NiAs-type titanium monosulphide was studied in GGA-PBE, where its volume per atom equals 14.9 A^3/atom. In experiments on it, the volume is 15.18 Å³/atom (diffraction).

Within r²SCAN, Sc2InAl3N6 [Cm] ((001)-plane biaxial strain: -4.5%) is found to have a volume per atom of 10.0 A^3/atom.

Within PET-OMat-S (machine-learned potential), rosiaite-type strontium metaantimonate ((0001)-plane biaxial strain: -3.6%) is found to have a volume per atom of 14.5 A^3/atom. In experiments on unstrained SrSb2O6 (P-31m), the volume is 14.35 Å³/atom (294 K, diffraction).

Within rigid-ion Morse (force field), α-PbO2-type tin(IV) oxide [Pbcn] (uniaxially strained by -1.5% along [100]) is found to have a volume per atom of 11.8 A^3/atom. As measured, unstrained SnO2 (P42/mnm) has a volume of 11.91 Å³/atom (diffraction).

Within GGA-PBEsol, GaAlNAs [P3m1] ((0001)-plane biaxial strain: -1.6%) is found to have a volume per atom of 15.7 A^3/atom.

Ni8GeSi7 [Pm] was studied in GGA-PBEsol, where its volume per atom equals 12.0 A^3/atom.

ordered GaSe0.5S0.5 [R3m] was studied in PBE+D3, where its volume per atom equals 23.4 A^3/atom.

K2Hg3Si2S8 [C2] was studied in r²SCAN+D3(BJ), where its volume per atom equals 24.9 A^3/atom.